Y2ZnAl [Amm2, #38] by DFT (PBEsol) (remark: without LO-TO splitting) -> highest Γ-point phonon frequency 282 1/cm
InGaAl3N5 [R3m, #160] by DFT (PBEsol) (remark: without LO-TO splitting) -> highest Γ-point phonon frequency 826 1/cm
VAu [Cmmm, #65] by DFT (PBEsol) (remark: without LO-TO splitting) -> highest Γ-point phonon frequency 290 1/cm
hexagonal Sb2Te [P-3m1, #164] by BEEF-vdW (remark: without LO-TO splitting) -> highest Γ-point phonon frequency 169 1/cm [measured: Sb2Te (P-3m1): highest zone-centre phonon 162 cm⁻¹ (film, Raman at room temperature)]
CuSnGe2O6 [R3] by r²SCAN+rVV10 (remark: without LO-TO splitting) -> highest Γ-point phonon frequency 642 1/cm
ScAg2Si2 [I4/mmm, #139] by HISS (remark: without LO-TO splitting) -> highest Γ-point phonon frequency 553 1/cm
Ag2TiCrS4 [P2/m, #10] by DFT (PBEsol) (remark: without LO-TO splitting) -> highest Γ-point phonon frequency 459 1/cm
CsBrF6 [R-3m, #166], (11-20) plane strained biaxially by +1.5% by PET-OMat-S+D3(BJ) (machine-learned potential) (remark: without LO-TO splitting) -> highest Γ-point phonon frequency 535 1/cm [measured: unstrained CsBrF6 (R-3): highest zone-centre phonon 562 cm⁻¹ (powder, Raman)]
Zr2Co2FeNi [C2/m, #12], in the Zr2Co2NiPd lattice by DFT (PBEsol) (remark: without LO-TO splitting) -> highest Γ-point phonon frequency 294 1/cm
Ba2CaH6 [P-3m1, #164] by DFT (PBEsol) (remark: without LO-TO splitting) -> highest Γ-point phonon frequency 1168 1/cm
Ruddlesden-Popper Ba2ZrO4 [I4/mmm], +1% uniaxial strain along [100] by DFT (PBEsol) (remark: without LO-TO splitting) -> highest Γ-point phonon frequency 536 1/cm
Zn4SSeTe2 [P3m1, #156] by DFT (PBEsol) (remark: without LO-TO splitting) -> highest Γ-point phonon frequency 303 1/cm
CaCuTeF [P4/nmm, #129], (001) plane strained biaxially by +0.75% by r2SCAN meta-GGA (remark: without LO-TO splitting) -> highest Γ-point phonon frequency 283 1/cm
hexagonal Be3N2 by r2SCAN meta-GGA (remark: without LO-TO splitting) -> highest Γ-point phonon frequency 1116 1/cm
Sc4Zn3CdSn4 [Imm2, #44] by PET-OMAD-S (machine-learned potential) (remark: without LO-TO splitting) -> highest Γ-point phonon frequency 235 1/cm
ScAgSSe [Cm, #8], (010) plane strained biaxially by -1% by DFT (PBEsol) (remark: without LO-TO splitting) -> highest Γ-point phonon frequency 304 1/cm
IO2F [Cc, #9], (010) plane strained biaxially by +1% by rVV10 (remark: without LO-TO splitting) -> highest Γ-point phonon frequency 818 1/cm
MgGeZn3O5 [Imm2, #44] by SevenNet-l3i5 (machine-learned potential) (remark: without LO-TO splitting) -> highest Γ-point phonon frequency 529 1/cm
CaInFeF6 [P3m1, #156] by r2SCAN meta-GGA (remark: without LO-TO splitting) -> highest Γ-point phonon frequency 520 1/cm
Pt2In2Sn [P-3m1, #164] by PET-MAD-S 1.6 (machine-learned potential) (remark: without LO-TO splitting) -> highest Γ-point phonon frequency 153 1/cm
Cu2ZnSnS2Te2 [Fmm2], at 8 GPa by DFT-LDA (remark: without LO-TO splitting) -> highest Γ-point phonon frequency 355 1/cm
Gd3GaO [Pm-3m], -2.4% uniaxial strain along [001] by r2SCAN meta-GGA (remark: not the ground state; without LO-TO splitting) -> highest Γ-point phonon frequency 409 1/cm
Cs2Li4PSb [Pmm2, #25] by HSEsol+SOC (remark: without LO-TO splitting) -> highest Γ-point phonon frequency 462 1/cm
AgLi2PS4 [I-42m], +2.25% shear strain between [100] and [001] by HSE06 hybrid DFT (remark: without LO-TO splitting) -> highest Γ-point phonon frequency 546 1/cm
cinnabar-type CdTe [P3121], +1% uniaxial strain along [1-100] by PET-MAD-S 1.6+D3(BJ) (machine-learned potential) (remark: without LO-TO splitting) -> highest Γ-point phonon frequency 166 1/cm [measured: unstrained CdTe (F-43m): highest zone-centre phonon 141 cm⁻¹ (Raman scattering)]
YRuSi [P-6m2, #187] by PET-OMAD-S (machine-learned potential) (remark: without LO-TO splitting) -> highest Γ-point phonon frequency 391 1/cm
BaBiAsO6 [P312, #149] by DFT (PBEsol) (remark: without LO-TO splitting) -> highest Γ-point phonon frequency 634 1/cm
Cu2CdSiSSe3 [Cm, #8], under uniaxial strain of -0.8% in the [100] direction by DFT (PBEsol) (remark: without LO-TO splitting) -> highest Γ-point phonon frequency 457 1/cm
Mo2CrMn3 [R-3m, #166], (0001) plane strained biaxially by +0.5% by DFT (PBEsol) (remark: without LO-TO splitting) -> highest Γ-point phonon frequency 357 1/cm
HfTiCu [I4mm], +1.5% uniaxial strain along [100] by PET-OMat-S (machine-learned potential) (remark: without LO-TO splitting) -> highest Γ-point phonon frequency 240 1/cm
YTlSSe [P-6m2, #187], under uniaxial strain of -3.6% in the [0001] direction by r2SCAN meta-GGA (remark: without LO-TO splitting) -> highest Γ-point phonon frequency 282 1/cm
Rb2TlSbO4 [Imm2, #44], in the Rb2TlPO4 lattice by DFT (PBEsol) (remark: without LO-TO splitting) -> highest Γ-point phonon frequency 774 1/cm